{"compound": "alpha-Ti", "space_group": "P63/mmc", "method": "PBE", "density of states within about 0.2 eV of the Fermi level [states/eV per atom]": 1.106, "mean Fermi velocity [10⁵ m/s]": 2.684, "shear modulus (Hill average) [GPa]": 44.94, "Young's modulus (Hill average) [GPa]": 119.0, "elastic constant C11 [GPa]": 172.6, "elastic constant C12 [GPa]": 87.10, "expt.": "shear modulus = 44 GPa, Young's modulus = 103 GPa, C11 = 162.4 GPa (single crystal), C12 = 90 GPa (α (hcp), single crystal, 298 K)"}
{"compound": "IrCu3Al8", "space_group": "C222", "system": "+1% biaxial strain in the (001) plane", "method": "PBE", "density of states within about 0.4 eV of the Fermi level [states/eV per atom]": 0.396, "mean in-plane stress, positive in tension [GPa]": 1.725}
{"compound": "LiHgC12", "space_group": "P6/mmm", "system": "on the lattice of LiZnC12", "method": "PBEsol", "density of states within about 0.4 eV of the Fermi level [states/eV per atom]": 0.132}
{"compound": "MnFeNi6", "space_group": "P4/mmm", "method": "LDA", "net magnetic moment [μB per atom]": 1.21}